YAl2Si2 (P-3m1): theory against experiment

Band gap
- calculated, optB88-vdW: 0.00 eV
- calculated, r2SCAN+rVV10: 0.00 eV
- calculated, r2SCAN+SOC: 0.00 eV
- calculated, PBE+SOC: 0.00 eV
- calculated, r2SCAN: 0.00 eV
- calculated, RPBE: 0.00 eV
- calculated, PW91: 0.00 eV
- calculated, SCAN: 0.00 eV
- calculated, PBE: 0.00 eV
- calculated, LDA: 0.00 eV
- calculated, WC: 0.00 eV
- calculated, PBEsol: 0.00 eV
- calculated, LAK: 0.00 eV
- calculated, vdW-DF-C09: 0.00 eV
- lab: 0 eV (CaAl2Si2 type, a metal, no gap)

Debye temperature
- calculated, r2SCAN: 457 K
- calculated, PET-OMAD-S (machine-learned potential): 411.3 K
- lab: 390 K (CaAl2Si2 type, polycrystal, calorimetric, sample contains up to 5% Al impurity, relaxation calorimetry)

Lattice constant c
- calculated, PBEsol: 6.494 Å
- calculated, r2SCAN: 6.604 Å
- calculated, PBE: 6.566 Å
- lab: 6.581 Å (diffraction)

Volume
- calculated, WC: 19.78 Å³/atom
- calculated, SevenNet-l3i5 (machine-learned potential): 20.19 Å³/atom
- calculated, PBEsol: 19.62 Å³/atom
- calculated, r2SCAN+rVV10: 19.89 Å³/atom
- calculated, the RPA on the volume (on r2SCAN's orbitals): 20.03 Å³/atom
- calculated, SevenNet-0 (machine-learned potential): 20.21 Å³/atom
- calculated, PET-OMAD-S (machine-learned potential): 19.59 Å³/atom
- calculated, PBE: 20.13 Å³/atom
- calculated, r2SCAN: 20.02 Å³/atom
- calculated, LDA: 19.18 Å³/atom
- calculated, SCAN: 19.88 Å³/atom
- calculated, vdW-DF-C09: 19.88 Å³/atom
- calculated, optB88-vdW: 20.16 Å³/atom
- calculated, PET-OMat-S (machine-learned potential): 20.15 Å³/atom
- lab: 20.06 Å³/atom (diffraction)

Lattice constant a
- calculated, PBEsol: 4.176 Å
- calculated, r2SCAN: 4.179 Å
- calculated, PBE: 4.208 Å
- lab: 4.195 Å (diffraction)